DFT results

* YBrClI (space group P-1), +1% uniaxial strain along [010]: MACE-MPA-0+D3(BJ) (machine-learned potential) average volume per atom 30.6 A^3/atom
* cesium hexafluoroiodate(V) (space group R-3m): AM05 average volume per atom 21.1 A^3/atom
* PbMg4S3Se2 (space group I4mm): WC (remark: doubtful: it includes the strain energy of another functional's geometry) formation energy per atom -1.22 eV atom⁻¹
* Nb2Co3Mo (space group R-3m): DFT (PBEsol) elastic tensor component C33 431.7 GPa, elastic tensor component C44 97.90 GPa, polycrystalline Poisson's ratio ν (Hill average) 0.307, polycrystalline longitudinal sound velocity 6.488 km/s, polycrystalline shear wave velocity 3.423 km/s, θD from the mean sound velocity 480.4 K
* lonsdaleite-type elemental tin: GFN1-xTB (tight binding) average volume per atom 34.5 A^3/atom; vs observed: Sn (I41/amd): volume 27.05 Å³/atom (diffraction)
* Co4P4Se3S (space group R3), lattice parameters set to Rh4P4Se3S values: GW (G0W0@PBEsol) calculated VBM–CBM gap 1.24 eV
* monogermane (space group I-43m): HSE06+BSE binding energy of the first direct exciton 1.576 eV, optical gap (lowest bright exciton) 6.022 eV, optical absorption threshold at 10 per micron 5.771 eV, reflectance at 589 nm 7.069 %, refractive index at 589 nm 1.724
* Mg2PdO3 (space group Immm), +4.5% [100]/[010] shear strain: DFT (PBEsol) DOS within ~0.2 eV of EF 0.617 states/eV per atom, E(ε) − E(0) 4.948 meV atom⁻¹, σ_shear 3.510 GPa
* FePbGe (space group Ima2), lattice parameters set to FeSnPb values: DFT (PBEsol) mean nearest-neighbour (NN) spacing 2.721 Å, mean Ge-site bond distance (CN = 15) 3.217 Å
* cherepanovite (rhodium monoarsenide), [001] axis strained by +1.6%, remaining dimensions unchanged: DFT (r2SCAN) calculated VBM–CBM gap 0.00 eV; vs observed: unstrained RhAs (B31, Pnma): band gap 0 eV (a metal, no gap)
* VFeCoGa (space group P42/mmc): DFT (PBEsol) (remark: doubtful) total energy with respect to the F-43m-ordered phase -12.88 meV atom⁻¹
* GdBi2O4Cl (space group P4/mmm), -1% biaxial strain parallel to (001): DFT (PBEsol) maximum atom-resolved spin moment 6.815 μB, E(ε) − E(0) 2.549 meV atom⁻¹, direction-averaged in-plane stress σip (positive for tension) -2.482 GPa
* HfMn2Ni9 (space group P4/mmm), -0.75% axial strain in the [100] direction: PET-OMat-S (machine-learned potential) E(ε) − E(0) 0.321 meV atom⁻¹, longitudinal stress in uniaxial tension (+) or compression (−) -1.132 GPa
* CaMn2Sb2 (space group P-3m1): DFT-LDA (remark: not the ground state) net magnetization 1.10 Bohr magnetons per atom
* BaCe4Y4 (space group I4/mmm): SevenNet-0 (machine-learned potential) (remark: doubtful: it relaxed to a cell whose proportions differ from the given one's by over 8%) lowest optical phonon frequency at Γ (imaginary shown as negative) -31.46 cm-1
* TiRuRhAl (space group F-43m), (110)-plane biaxial strain: +2.4%, cell clamped out of plane: PET-MAD-S 1.6 (machine-learned potential) E(ε) − E(0) 21.30 meV atom⁻¹, direction-averaged in-plane stress σip (positive for tension) 9.724 GPa
* InAg2SnBi (space group C2/m): hybrid DFT (HSE06) DOS within ~0.2 eV of EF 0.352 states/eV per atom
* LaPtSnSi (space group Cmcm), lattice parameters set to LaPtGeSi values: DFT (r2SCAN) DOS within ~0.2 eV of EF 0.332 states/eV per atom
* InLuGe2O7 (space group C2/m): revPBE0 calculated lowest direct bandgap 5.522 eV, median photon energy of the optical transitions 12.38 eV
* C20H10N2 (space group P-1): DFT-LDA directional harmonic mean hole mass ⟨1/mh*⟩⁻¹ 3.051 m_0
* hexagonal yttrium sesquioxide (space group P-3m1), -1.2% axial strain in the [1-100] direction: TM directional harmonic mean hole mass ⟨1/mh*⟩⁻¹ 0.905 m_0
* AgH4WNTe4 (space group I-4): rev-vdW-DF2 calculated VBM–CBM gap 0.52 eV
* HfSn2NbS8 (space group C2/m): hybrid DFT (HSE06) DOS within ~0.4 eV of EF 0.213 states/eV per atom
* dinickel germanide (space group P4/nmm), -1% biaxial strain parallel to (001): DFT (PBEsol) (remark: doubtful: the average over energy may be far from the value at the Fermi level itself, and can even change the other way) DOS within ~0.2 eV of EF 0.263 states/eV per atom